First-principles data

According to AM05, ordered Sc0.5Al0.5N (P4/mmm, #123) has an elastic stiffness constant C33 of 401.7 GPa and an elastic stiffness constant C44 of 205.2 GPa. At the GGA-PBEsol level, ordered AlAs0.5Sb0.5 (R3m, #160) (applied [0001]–[1-100] shear of +1.2%) shows a strain energy per atom of 0.338 meV per atom and a shear stress τ of 0.344 GPa. At the GGA-PBEsol level, In1 Pb1 (R-3m, #166) shows an average DOS within approximately ±0.2 eV of the Fermi level of 0.451 states/eV per atom, an average band velocity magnitude at EF of 12.02 10⁵ m/s, an orientationally averaged unscreened plasma frequency of 8.524 eV, a basal-plane Drude plasma energy ħω_p of 8.552 eV, a Drude ħω_p (c-axis component) of 8.467 eV and a product of resistivity and electron mean free path, averaged over directions of 8.980 10⁻¹⁶ Ω m². At the GGA-PBE level, Cd1 Pd2 Pt1 (C2/m, #12) shows an average DOS within approximately ±0.2 eV of the Fermi level of 0.848 states/eV per atom and an average band velocity magnitude at EF of 3.332 10⁵ m/s. According to WC, In3 N6 Sc1 Y2 (C2, #5) has a computed Eg^dir of 1.263 eV. According to GGA-PBE, ordered Sn0.75Si0.25C (P-43m, #215) (-1.2% (001) biaxial strain) has a lowest optical phonon frequency at Γ (imaginary shown as negative) of 138.1 1/cm, an average high-frequency dielectric constant of 9.361 and a n∞ (orientational average) of 3.060. At the PBE0 level, Cd1 Cl4 Ni1 (C2/m, #12) (uniaxially strained by +2.4% along [010], zero transverse strain) shows a computed bandgap of 5.08 eV. At the GGA-PBEsol level, Ba1 Hf1 O6 Sr1 Ti1 (Pmmm, #47) (-3% axial strain in the [001] direction) shows a computed bandgap of 2.32 eV. At the optB88-vdW level, C8 Co5 (F-43m, #216) shows a magnetization M of 0.00 Bohr magnetons per atom. Measurements on Ga3AlN4 (alloy, P63mc) find a band gap of 3.95 eV (film, 106 nm, 300 K, spectroscopic ellipsometry). At the HSE level, Ga3AlN4 (P-43m) shows a computed bandgap of 3.53 eV. According to SevenNet-0 (machine-learned potential), Hf1 Nb1 O6 Pb2 (Pmm2, #25) has a ΔEf of -2.26 eV atom⁻¹. According to GFN1-xTB (tight binding), Al3 As1 P2 (P3m1, #156) (+2.25% (10-10) biaxial strain) has a lowest optical phonon frequency at Γ (imaginary shown as negative) of 61.88 1/cm. According to RPBE, C2 Sc1 Ti1 (R-3m, #166) (uniaxially strained by +2% along [0001], zero transverse strain) has an average DOS within approximately ±0.2 eV of the Fermi level of 0.435 states/eV per atom and an average band velocity magnitude at EF of 5.561 10⁵ m/s. According to AM05, rock-salt GaAs (Fm-3m) (remark: doubtful: it includes the strain energy of another functional's geometry) has an energy relative to zinc blende of 289.3 meV per atom. At the r²SCAN level, ordered Si0.5Ge0.5 (R-3m, #166) shows a hole effective mass (harmonic mean over directions) of 0.174 m₀. At the PBE+U level, Cu1 O2 Pb1 (P4mm, #99) (under 3 GPa) shows a mean atomic volume of 14.2 Å³ per atom. At the GGA-PBE level, Cr3 Mn5 Ta4 (P-6m2, #187) shows a magnetization M of 0.39 Bohr magnetons per atom. According to GGA-PBE, C1 Hf3 N3 Zr1 (Pmm2, #25) has a ΔEf of -1.69 eV atom⁻¹. At the GGA-PBEsol level, Cs2HgI4 (P21) shows an electron effective mass of 0.42 m₀. At the GGA-PBEsol level, Fe5 Ni4 Pt3 (Pm, #6) (-2.4% (001) biaxial strain) shows a distance from Fe to its farthest first-shell neighbor of 2.725 Å and a strain along the (001) plane normal of 2.181 %. According to GGA-PBEsol, Mg2PBr (R3m) has a mean atomic volume of 27.0 Å³ per atom. According to GFN1-xTB (tight binding), ordered AlP0.5As0.5 (R-3m, #166) (-1% (0001) biaxial strain) has a mean atomic volume of 16.6 Å³ per atom. Experimentally, GeTe (R3m) at ambient pressure has a density of 6.14 g/cm³. Experimentally, GeTe (rhombohedrally distorted NaCl type, R3m) at ambient pressure has a = 4.19, c = 10.6 Å. According to GGA-PBEsol, alpha-germanium monotelluride (R3m, #160) (under 3 GPa) has an a of 4.104 Å, a c lattice constant of 10.19 Å, a calculated density of 6.710 g/cm3, an average nearest-neighbour interatomic distance of 2.812 Å, a minimum distance from Te to its nearest neighbors of 2.812 Å and a distance from Te to its farthest first-shell neighbor of 3.026 Å. At the GGA-PBEsol level, Hf2 N6 V1 Zr3 (C2, #5) (+1.5% axial strain in the [010] direction) shows a mean atomic volume of 11.3 Å³ per atom.